Calculated properties

Calculations on C7 Mo2 W5 (space group Cm) with PBE yield a formation energy of -0.21 eV per atom.

With SevenNet-0 (machine-learned potential), we obtain for ordered Sc<sub>0.4</sub>Ga<sub>0.4</sub>Al<sub>0.2</sub>N (space group R3m) a bulk modulus B of 215 GPa.

Calculations on Ga2 In1 Sb3 (space group Imm2) (+1% (001) biaxial strain) with PBEsol yield a strain-induced change in total energy of 1.218 meV atom⁻¹ and a direction-averaged in-plane stress σ<sub>ip</sub> (positive for tension) of 0.676 GPa.

With SCAN, we obtain for an ultrathin sheet of Pt3 S1 Se4 Te1 (uniaxially strained by -0.8% along a shortest lattice vector) (remark: doubtful) an ionisation energy of 5.79 eV.

With PET-OMAD-S (machine-learned potential), we obtain for Al1 In1 N3 Sc1 (space group P-3m1) (P-3m1-type order, 17% pairs of dissimilar atoms) a Hill-averaged shear modulus G<sub>H</sub> of 130.0 GPa, an aggregate Young's modulus Y (VRH) of 320.8 GPa, an elastic stiffness constant C<sub>11</sub> of 391.8 GPa, an elastic stiffness constant C<sub>12</sub> of 123.6 GPa, an elastic stiffness constant C<sub>13</sub> of 86.22 GPa and an elastic stiffness constant C<sub>33</sub> of 434.7 GPa.

With PBEsol, we obtain for Al2 Cu1 Ni2 Pt1 (space group P-4m2) (pressure: 20 GPa) a ΔV/V of -10.94 %.

Calculations on N2 V1 W1 (space group Pmm2) (+1.6% (001) biaxial strain) with SevenNet-l3i5 (machine-learned potential) yield a V/N of 9.8 A^3/atom.

With PBEsol, we obtain for Cd1 Cu1 Mg1 O3 (space group P3m1) a V/N of 13.0 A^3/atom.

Calculations on Co3Fe (space group Pm-3m) (on the lattice of Pt3Fe) with PBEsol yield a bulk modulus B of 33 GPa.

In experiments on BaTiO3 (P4mm), the smallest direct gap is 3.13 eV (tetragonal, single crystal, 298 K, from k^2 extrapolation, optical absorption edge). With GW (G0W0 from LDA), we obtain for tetragonal perovskite BaTiO<sub>3</sub> a calculated minimum direct band gap of 3.807 eV.

With PET-MAD-S 1.6 (machine-learned potential), we obtain for F1 O2 Ta1 (space group P4/mmm) (uniaxial [001] strain of -3.6%) (remark: without LO-TO splitting) a maximum zone-center phonon frequency (no LO-TO splitting) of 636 cm^-1.

Calculations on Ba1 O6 Pb1 Ru2 (space group I-42m) with PBE yield a V/N of 12.9 A^3/atom.

Calculations on S1 Se3 Ti1 W1 (space group P3m1) with GFN1-xTB (tight binding) (remark: without LO-TO splitting) yield a maximum zone-center phonon frequency (no LO-TO splitting) of 403 cm^-1.

With PW91, we obtain for ordered Ga<sub>0.75</sub>Al<sub>0.25</sub>P (space group Amm2) (-1% (001) biaxial strain) a calculated minimum direct band gap of 1.590 eV.

With r2SCAN, we obtain for Ruddlesden-Popper Sr<sub>2</sub>ZrO<sub>4</sub> a V/N of 15.5 A^3/atom.

With HSEsol, we obtain for ordered Al<sub>0.25</sub>In<sub>0.75</sub>As (space group P-43m) a calculated minimum direct band gap of 0.694 eV.

With PET-OMat-S (machine-learned potential), we obtain for InGaAlAs3 (space group P3m1) (remark: without LO-TO splitting) a maximum zone-center phonon frequency (no LO-TO splitting) of 345 cm^-1.

Calculations on Al2 Ga1 P3 (space group Cm) with revPBE yield a calculated bandgap energy of 1.75 eV.

Calculations on ordered Hg<sub>0.5</sub>Zn<sub>0.5</sub>S (space group P3m1) with LDA yield a V/N of 21.6 A^3/atom.

Calculations on S1 Se5 V2 Zr1 (space group P3m1) (-2.4% (0001) biaxial strain) with LDA yield a net magnetization of 0.09 μ_B/atom.

Calculations on Bi1 Sb1 Te3 (space group R3m) with PBE0 yield a calculated bandgap energy of 0.78 eV.

Calculations on La1 Li1 O6 Ti2 (space group P4/mmm) with SevenNet-l3i5 (machine-learned potential) yield an elastic stiffness constant C<sub>44</sub> of 67.05 GPa, a VRH Poisson's ratio of 0.302, a longitudinal wave speed c<sub>L</sub> in a polycrystal of 7.781 km/s, a speed of sound (shear waves, polycrystal) of 4.143 km/s and an elastic Debye temperature θ<sub>D</sub> of 604.4 K.

Calculations on Cd4 Mg3 Se1 Te6 (space group Cm) (-2% (001) biaxial strain) with PBEsol+D3 yield a calculated minimum direct band gap of 1.392 eV.

With LDA, we obtain for CoNi2Cu3Sn2 (space group Pm) (+1.5% uniaxial strain along [100]) a near-Fermi-level density of states (DOS, window half-width ≈ 0.2 eV) of 0.592 states/eV per atom, a strain-induced change in total energy of 0.985 meV atom⁻¹ and a σ (uniaxial, tension positive) of 1.685 GPa.

In the lab, unstrained MgH2O2 (layered 1T brucite type, P-3m1) shows a highest zone-centre phonon of 3650 cm⁻¹ (Raman spectroscopy). Calculations on brucite MgH2O2 (space group P-3m1) (+2.25% shear strain between [0001] and [1-100]) with rev-vdW-DF2 (remark: doubtful; without LO-TO splitting) yield a maximum zone-center phonon frequency (no LO-TO splitting) of 3622 cm^-1.

Calculations on BaSrZr2O6 (space group Fm-3m) with rSCAN yield a conduction-band effective mass of 0.51 m_e.

With r2SCAN, we obtain for Ag1 Na1 Sc2 Se2 Te2 (space group P4/mmm) (+5.4% shear, axes [110] and [001]) a near-Fermi-level density of states (DOS, window half-width ≈ 0.2 eV) of 0.223 states/eV per atom, a strain-induced change in total energy of 5.116 meV atom⁻¹ and a σ<sub>shear</sub> of 1.266 GPa.

As measured, CdSnO3 (Pnma) has an optical gap of 3.0 eV (at an unstated temperature). With r2SCAN, we obtain for orthorhombic CdSnO<sub>3</sub> a calculated minimum direct band gap of 1.206 eV.

As measured, Al0.5In0.5P (alloy, F-43m) has a smallest direct gap of 2.61 eV (film, 6e+17 carriers per cm³, p-type cladding layer in laser structure, photoreflectance). With r²SCAN+rVV10, we obtain for InAlP2 (space group R3m) (+2.4% uniaxial strain along [11-20]) a calculated bandgap energy of 1.32 eV.

When CaSnO3 (Pm-3m) is measured, the volume is 10.97 Å³/atom (diffraction). With MACE-MPA-0+D3(BJ) (machine-learned potential), we obtain for CaSnO3 (space group P4mm) a V/N of 13.5 A^3/atom.

Calculations on Hf3 N8 Si3 (space group R3) with vdW-DF-cx (remark: doubtful: it includes the strain energy of another functional's geometry) yield a formation energy of -1.49 eV per atom.

Calculations on Al1 B1 N2 (space group P-6m2) (pressure: 1.5 GPa) with MS2 yield a conduction-band effective mass of 0.67 m_e.